Calculated properties

| formula | symmetry | system | method | remark | result | measured |
|---|---|---|---|---|---|---|
| tetragonal silicon disulfide | - | -4.5% axial strain in the [100] direction | LDA | without LO-TO splitting | highest-frequency Γ mode without LO–TO splitting 544 cm⁻¹ | unstrained SiS2 (bulk chain structure of edge-sharing tetrahedra, Ibam): highest zone-centre phonon 630 cm⁻¹ (Raman) |
| NbPtTe4 | P2/m, monoclinic | at 1.5 gigapascals | r²SCAN+D3(BJ) | - | electronic density of states near the Fermi level (within about 0.2 eV) 0.612 states/eV per atom | - |
| GaAlAs2 | C222, orthorhombic | - | PET-OMAD-S (machine-learned potential) | - | average volume per atom 22.8 Å³ per atom | - |
| NbVN2 | P-6, hexagonal | +3% isotropic strain within the (0001) plane | PBEsol | - | electronic density of states near the Fermi level (within about 0.4 eV) 0.217 states/eV per atom; strain energy 39.34 meV atom⁻¹; average in-plane stress (tensile positive) 20.80 GPa | - |
| NbMoSi4 | Cmmm, orthorhombic | - | PBE | - | electronic density of states near the Fermi level (within about 0.2 eV) 0.290 states/eV per atom | - |
| GaAl2 | P-3m1, trigonal | -2.4% isotropic strain within the (0001) plane | r2SCAN | doubtful: the k-mesh, or the interpolation on it, may be too coarse | average in-plane stress (tensile positive) -4.557 GPa | - |
| 19H-silicon carbide | - | +1% isotropic strain within the (10-10) plane | SevenNet-0 (machine-learned potential) | - | strain energy 2.743 meV atom⁻¹; average in-plane stress (tensile positive) 4.143 GPa | - |
| Hg2SeTe | R3m, rhombohedral | at 3 gigapascals | PBEsol | - | average volume per atom 30.0 Å³ per atom | - |